DFT results

formula; space group; system; method; remark; result; lab value
W2Nb2CN; P3m1; -; WC; doubtful: it includes the strain energy of another functional's geometry; heat of formation -0.40 eV/atom; -
C18H10Cl2O2Se2; P-1, No. 2; -; r2SCAN+rVV10; -; atomic volume 11.2 Å³ per atom; -
SrSb4O6Br2; I4/mmm; +0.75% biaxial strain in the (001) plane; HISS+SOC; -; theoretical band gap 1.42 eV; -
Nb2Co2GaAs; I-42d, No. 122; -; TM; -; theoretical minimum direct band gap 0.781 eV; -
LaCrGe3; P6_3/mmc, No. 194; -; PBE; -; heat of formation -0.45 eV/atom; -
CaPbTeO6; P312, No. 149; -; r2SCAN; -; Debye temperature ΘD from the average sound velocity 380.9 K; -
ZrP2O6H2; P-3m1, No. 164; -; HSE06+D3; doubtful: two programs disagree under rev-vdW-DF2; unit cell dimension c 5.517 angstrom; a = 5.418, c = 5.579 Å (diffraction)
C14H20CuF12N2O2; P2/c, No. 13; -; rev-vdW-DF2+U; -; theoretical band gap 2.33 eV; -
Pb3CdSe4; I4/mmm, No. 139; -; LDA; -; heat of formation -0.48 eV/atom; -
SnH3Br; Pmn21; -; HSE06+D3(BJ); -; theoretical band gap 4.83 eV; -
NaIBr6; P-1, No. 2; -; PBEsol; -; heat of formation -0.63 eV/atom; -
AgS2TaO7; Cmcm, No. 63; -1.6% isotropic strain within the (100) plane; r2SCAN+D3(BJ); -; "cell length a 11.01 angstrom; cell length b 7.573 angstrom; unit cell dimension c 7.052 angstrom; density ρ 5.251 g/cm³; average nearest-neighbour interatomic distance 1.684 angstrom; shortest bond length from O to its first coordination sphere 1.489 angstrom"; -